First-principles data

hexagonal Y3Ir2AgIn3 (#189), under 4 GPa; PET-OMat-S (machine-learned potential); average volume per atom: 21.2 Å^3/atom
orthorhombic ScRh4In3 (#47), [010] axis strained uniaxially by +3%; CHGNet 0.3.0 (machine-learned potential); average volume per atom: 17.2 Å^3/atom
InGa4P2As3 (Imm2); r2SCAN; average volume per atom: 22.8 Å^3/atom
tetragonal Nb2Ge (#140); HSE06; average volume per atom: 16.8 Å^3/atom
cubic FeIrNiGa (#216); HSE12s (remark: doubtful); average volume per atom: 13.4 Å^3/atom
orthorhombic Ga3AlPBi3 (#25); LDA; average volume per atom: 27.5 Å^3/atom
BaAu2SiS3Se (C2), C2 order with 40% unlike pairs; PET-OMat-S (machine-learned potential); average volume per atom: 26.3 Å^3/atom
Zr4N5 (C2/m); HSE06; average volume per atom: 13.1 Å^3/atom
tetragonal GdBi2O4Cl (#123), under biaxial strain of -3% in the (001) plane; r2SCAN; average volume per atom: 16.4 Å^3/atom [observed: unstrained GdBi2O4Cl (P4/mmm): volume 16.75 Å³/atom (diffraction)]
monoclinic C6H4BCl3N2S (#12); rVV10; average volume per atom: 13.8 Å^3/atom
NaTaF6 (Fm-3m), +1% biaxial strain in the (111) plane; PBEsol; average volume per atom: 18.9 Å^3/atom
orthorhombic Cu2ZrSe2Te (#44); r2SCAN+rVV10; average volume per atom: 24.4 Å^3/atom